At the DFT-PBEsol level, B4TiV (P6/mmm, #191) shows a (ρλ)_c of 10.25 10⁻¹⁶ Ω m².
According to DFT-r2SCAN, YPd2Al3 (P6/mmm) (+3% biaxial strain in the (10-10) plane, other dimensions held) has an average nearest-neighbour interatomic distance of 2.741 Å, a shortest bond length from Al to its first coordination sphere of 2.662 Å and a maximum distance from Al to its first-shell neighbors of 2.761 Å.
According to DFT-r2SCAN, Sn3GeO8 (P-4m2) (-2% biaxial strain in the (110) plane) has an εs of 16.3.
According to DFT-PBEsol, CsF6Ge2Rb (Pm, #6) has a unit-cell parameter a of 5.017 Å, a b-axis length of 5.907 Å, a cell parameter along the c axis of 7.461 Å, a calculated density of 3.768 g/cm³, an average nearest-neighbour interatomic distance of 2.076 Å and a lattice angle β of the conventional cell of 107.9 degrees.
At the r2SCAN+D3(BJ) level, Zr3SSe5 (P3m1) (at 4 GPa) (remark: without LO-TO splitting) shows a highest optical phonon frequency at Γ of 332 cm-1.
According to LC-ωPBE, CdBeZn2S4 (P3m1) has a calculated minimum vertical band gap of 8.050 eV, an isotropic shear modulus μ (Hill approximation) of 34.32 GPa, a Young's modulus E in the Hill approximation of 90.62 GPa, a C11 of 123.5 GPa, a C12 of 59.76 GPa and a C13 of 53.48 GPa.
According to DFT-HSE06, CGe3 (P-6m2, #187) has a calculated energy gap of 0.00 eV.
According to DFT-r2SCAN, BaLu4O9Sr2 (R3, #146) has a ΔEf of -3.51 eV/atom.
At the vdW-DF3-opt1 level, AlAs4Ga2In (P-42m, #111) shows an average volume per atom of 24.3 Å^3/atom.
At the PET-OMat-S+D3(BJ) (machine-learned potential) level, Ga3AlN2P2 (Cm) (+0.75% uniaxial strain along [010]) (remark: without LO-TO splitting) shows a highest optical phonon frequency at Γ of 565 cm-1.
According to DFT-r2SCAN, InGaB2N4 (Amm2) (+3.6% uniaxial strain along [010], other dimensions held) has an average nearest-neighbour interatomic distance of 1.744 Å, a shortest bond length from B to its first coordination sphere of 1.588 Å and a maximum distance from B to its first-shell neighbors of 1.888 Å.
According to optB88-vdW, TiGeSi2O8 (Immm) (+0.8% biaxial strain in the (001) plane) has an average volume per atom of 9.2 Å^3/atom.
At the GW (G0W0@HSE06) level, AgCu2PS4 (Pmn21, #31) (+2.4% uniaxial strain along [010]) shows a calculated minimum vertical band gap of 2.494 eV.
According to DFT-r2SCAN, CoAuIn3 (P3m1) (at 9 GPa) has a relative volume change of -7.017 %.
At the HISS level, AgGa2Pt2 (P-3m1, #164) shows an average volume per atom of 17.1 Å^3/atom.
According to DFT-PBEsol, IrPTe (P213, #198) has a ΔEf of -0.56 eV/atom.
According to SevenNet-0+D3(BJ) (machine-learned potential), GaHRbSb (P3m1, #156) has an isotropic shear modulus μ (Hill approximation) of 11.28 GPa, a Young's modulus E in the Hill approximation of 29.70 GPa, a C11 of 44.06 GPa, a C12 of 19.20 GPa, a C13 of 19.18 GPa and a C33 of 40.35 GPa.
At the DFT-HSE06 level, AlIn2N3Ti6 (C2/m, #12) shows a density of states within about 0.4 eV of the Fermi energy of 0.343 states/eV per atom, a highest Γ-point phonon frequency of the simulation cell of 619.5 cm-1 and a ΔE_mix vs. R-3m Ti2InN and R-3m Ti2AlN of 3.986 meV atom⁻¹.
Measurements on CoFe2Ge (F-43m) find a saturation moment per atom of 1.25 μB (polycrystal, 5 K, SQUID magnetometry at 5 T). At the DFT-r2SCAN level, CoFe2Ge (P4/mmm, #123) shows a magnetic moment of 1.83 μ_B/atom.
According to DFT-PBEsol, Mg2Cd2S3Te (R3m) has an average volume per atom of 26.0 Å^3/atom.
At the DFT-r2SCAN level, C4Cd3N8Sr (R-3m, #166) shows an electron effective mass of 0.62 m₀.
At the BLYP level, La2MgSr (Fm-3m, #225) shows a C44 of 21.40 GPa and a VRH Poisson's ratio of 0.304.
According to rMS-RPBEl, Rh3NiGa2 (P-3m1) (+1.5% shear strain between [0001] and [11-20]) has a density of states within about 0.2 eV of the Fermi energy of 0.507 states/eV per atom, a spin polarization near EF of -47.16 % and a largest local spin magnetic moment μ_spin of 1.014 μB.
According to DFT-HSE06, As3Ga7P2Sb2 (R3m, #160) (on the lattice of In7P2As3Sb2) has a calculated energy gap of 0.00 eV.
At the DFT-PBEsol level, Ba2CaO3 (C2/c) shows an εs of 23.7.
At the DFT-HSE06 level, Al3InN6Sc2 (P3m1, #156) shows a calculated energy gap of 2.40 eV.
According to DFT-PBEsol, Li2MgSnTe4 (I-4, #82) (at 2 GPa) has an average volume per atom of 30.0 Å^3/atom.
According to DFT-PBEsol, Mg4P2RbSb (P4/mmm, #123) has a harmonic mean of the directional hole effective masses of 1.033 m₀, an isotropic shear modulus μ (Hill approximation) of 9.58 GPa, a Young's modulus E in the Hill approximation of 25.66 GPa, a C11 of 75.76 GPa and a C12 of 11.48 GPa.
According to DFT-PBEsol, Ag2F6Sn (P-31m, #162) (on the lattice of Na2SnF6) (remark: without LO-TO splitting) has a highest optical phonon frequency at Γ of 574 cm-1.
According to DFT-HSE06, CsGeSbI6 (P312) has a calculated minimum vertical band gap of 3.145 eV.
According to vdW-DF-cx, AlCaZn (P4/nmm, #129) has an average volume per atom of 22.2 Å^3/atom.
According to DFT-HSE06, Ge2Hf2NbTa (Immm, #71) (+1.5% shear strain between [001] and [010]) has a density of states within about 0.2 eV of the Fermi energy of 0.327 states/eV per atom, an E_strain of 1.126 meV atom⁻¹ and a shear stress of 1.319 GPa.